formula	symmetry	system	functional	remark	volume [Å³/atom]	experimental value
FeAl	Pm-3m	-0.8% biaxial strain in the (111) plane	SevenNet-l3i5 (machine-learned potential)	-	11.7	unstrained FeAl (Pm-3m): volume 12.32 Å³/atom (diffraction)
hcp Al	-	at 5 GPa	TM	-	15.1	Al (Fm-3m) at ambient pressure: volume 16.60 Å³/atom (diffraction)
orthorhombic MgGa<sub>2</sub>SnN<sub>4</sub>	Pmm2, #25	-	HSE06	-	12.6	-
tetragonal Ce<sub>2</sub>PdIn<sub>8</sub>	P4/mmm, #123	at 1 GPa	PET-OMat-S (machine-learned potential)	-	24.7	-
cubic Sc<sub>3</sub>GeN	Pm-3m, #221	at 12 GPa	PET-OMat-S (machine-learned potential)	-	15.3	-
rhombohedral TaSe<sub>2</sub>	R3m, #160	at 6 GPa	r2SCAN+D3(BJ)	-	20.0	TaSe2 (P63/mmc) at ambient pressure: volume 21.58 Å³/atom (diffraction)
Ba2MgSb2	P-3m1	-	r²SCAN	-	39.5	-
hexagonal Sn<sub>3</sub>InN<sub>2</sub>	P6<sub>3</sub>/mmc, #194	at 16 GPa	r²SCAN	-	15.8	-
tetragonal Ta<sub>2</sub>Ru<sub>5</sub>Co	P4/mmm, #123	+1.5% biaxial strain in the (100) plane	PBEsol	-	14.1	-
C14H4S12	P21	-1.6% uniaxial strain along [100]	r2SCAN+D3(BJ)	doubtful: the cell isn't fully relaxed	15.6	unstrained C14H4S12 (P21): volume 16.21 Å³/atom (210 K, diffraction)
orthorhombic Cu<sub>2</sub>ZnGeSTe<sub>3</sub>	Amm2, #38	at 3 GPa	PET-OMat-S (machine-learned potential)	-	24.3	-
Ba2SnTe5	Cm	-	PBEsol	-	36.8	Ba2SnTe5 (P21/c): volume 36.63 Å³/atom (293 K, diffraction)
cubic CsPbBr<sub>3</sub>	Pm-3m, #221	-	HSE06	-	42.4	volume 40.45 Å³/atom (diffraction)
rhombohedral Ti<sub>2</sub>NbCo<sub>6</sub>Ni<sub>3</sub>	R3m, #160	-	PBEsol	-	11.3	-
rhombohedral NbWS<sub>3</sub>Se	R3m, #160	-	rev-vdW-DF2	-	19.0	-
NbPdSi	Pnma	+1% biaxial strain in the (001) plane	HSE06	-	15.1	-
Mo2Si	P-31m	-1.5% biaxial strain in the (0001) plane	r²SCAN	-	17.4	-
cubic NiNb	Pm-3m, #221	-	PBEsol	-	14.1	-
orthorhombic CaPb<sub>2</sub>Hf<sub>3</sub>O<sub>9</sub>	Cmmm, #65	at 4.5 GPa	r²SCAN	-	13.5	-
KBe4As3	P4/mmm	-	PBEsol	-	17.1	-
hexagonal Ti<sub>4</sub>AlC<sub>2</sub>O	P-6m2, #187	-	HISS	-	11.6	-
MgGeSbAs	P1	-	r²SCAN	-	28.1	-
rhombohedral PtAgSn<sub>6</sub>	R-3, #148	-	PBEsol	-	24.5	-
tetragonal Pb<sub>4</sub>ZnSe<sub>2</sub>Te<sub>3</sub>	I4mm, #107	-	r2SCAN+rVV10	-	30.2	-
PbSnO3	P4/mbm	-	rSCAN	-	13.3	PbSnO3 (Fd-3m): volume 15.39 Å³/atom (diffraction)
orthorhombic NiPt<sub>2</sub>Cu<sub>5</sub>	Pmmm, #47	-	EAM (force field)	doubtful: it relaxed to a cell whose proportions differ from the given one's by over 8%	11.8	-
monoclinic C<sub>14</sub>H<sub>24</sub>Ge<sub>2</sub>	C2/m, #12	at 1 GPa	r2SCAN+D3(BJ)	-	9.0	-
tetragonal InGa<sub>2</sub>AlAs<sub>4</sub>	I-4, #82	-	PBEsol	-	24.0	-
orthorhombic MgScPt<sub>4</sub>Ga<sub>2</sub>	Amm2, #38	-	PET-OMAD-S (machine-learned potential)	-	15.9	-
CO2	R-3c	at 2 GPa	rVV10	-	12.3	CO2 (Pa-3) at ambient pressure: volume 14.82 Å³/atom (150 K, diffraction)
Fe2Ni9As	P4/mmm	at 7.5 GPa	optPBE-vdW	-	11.0	-
tetragonal Sc<sub>4</sub>Pt<sub>3</sub>Zn	P4/mmm, #123	-1.6% biaxial strain in the (001) plane	PET-OMat-S (machine-learned potential)	-	18.0	-